First-principles data

Formula  Space group  System  Theory  Mean atomic volume [A^3/atom]  expt.
Sc-Ni-Ag compound Sc2NiAg  Fm-3m, no. 225  -  DFT-r2SCAN  17.8  -
Cr-Mn-Al compound CrMnAl  I4mm, no. 107  -  MACE-MPA-0 (machine-learned potential)  12.2  -
CuIn2  Fm-3m  -  DFT (LDA)  19.8  -
kotulskite (PdTe)  P63/mmc  +1.2% biaxial strain in the (10-10) plane  PET-MAD-S 1.6 (machine-learned potential)  22.0  unstrained PdTe (P63/mmc): volume = 21.17 Å³/atom (diffraction)